Computed values

GGA-PBE predicts that NiAuSn8 (space group C222) has a volume of 24.9 Å³ per atom. MACE-MPA-0 (machine-learned potential) predicts that omega-Ti ((11$\bar{2}$0)-plane biaxial strain: +1.6%, cell clamped out of plane) has an energy relative to the unstrained cell of 8.328 meV/atom and a mean in-plane stress, positive in tension of 4.768 GPa. PW91 gives NiPt (space group #166) a density of states within about 0.2 eV of the Fermi level of 1.402 states/eV per atom, a mean Fermi velocity of 3.442 10⁵ m/s, a spin polarisation near the Fermi level of -62.38 % and a largest spin moment on one atom of 0.776 μB. Experimentally, Ni0.5Pt0.5 (alloy, Fm-3m) has an ordered moment of 0.28 μB (for Ni, magnetic diffuse neutron scattering). PBE+D3(BJ) gives Ag4ClI3 (space group P3m1) (+1.5% shear strain between [1-100] and [0001]) a mean distance to the nearest neighbour of 2.779 Å, a shortest distance from I to its first shell of neighbours of 2.815 Å and a longest distance from I to its first shell of neighbours of 2.934 Å. PW91 predicts that HfN (space group Fm-3m) (on the lattice of InN) has an elastic constant C44 of 96.69 GPa, a Poisson's ratio (Hill average) of 0.228, a longitudinal speed of sound in a polycrystal of 5.006 km/s, a transverse speed of sound in a polycrystal of 2.971 km/s and an elastic Debye temperature of 416.0 K. As measured, unstrained HfN (Fm-3m) has a C44 of 150 GPa (295 K, neutron scattering) and a Poisson's ratio of 0.28 (sound velocity). As measured, unstrained HfN (NaCl type, Fm-3m) has a Debye temperature of 291 K (298 K, diffraction, X-ray Debye-Waller factors). rev-vdW-DF2 gives GeBi$_2$Sb$_2$I$_2$ (space group #166) ((0001)-plane biaxial strain: -2.4%, cell clamped out of plane) (remark: doubtful: the gap is so narrow that the bands may be inverted) a hole mass (harmonic mean over directions) of 0.043 m_e. GGA-PBEsol predicts that CuVSSe (space group Pmm2) (+1% biaxial strain in the (001) plane) has a volume of 19.6 Å³ per atom. GGA-PBEsol gives Sc$_2$PCl (space group #69) (P = 9 GPa) a density of states within about 0.2 eV of the Fermi level of 0.551 states/eV per atom. HSEsol predicts that a two-dimensional structure of SnHfSe$_4$ (in-plane ε$_{xx}$ = ε$_{yy}$ = +0.5%) (remark: doubtful: the step to a band edge, which was taken from another method's bands, may not hold here) has a computed band gap of 0.00 eV. GGA-PBEsol predicts that RbO (space group P-62m) has a volume of 20.6 Å³ per atom. MEAM (force field) gives 2H-Ag (initial structure: hcp) a volume of 16.9 Å³ per atom. As measured, it has a volume of 17.81 Å³/atom (diffraction). PET-OMAD-S (machine-learned potential) gives Al$_4$Ga$_2$AsPSb$_4$ (space group #156) (-2.4% (0001) biaxial strain) a volume of 25.4 Å³ per atom.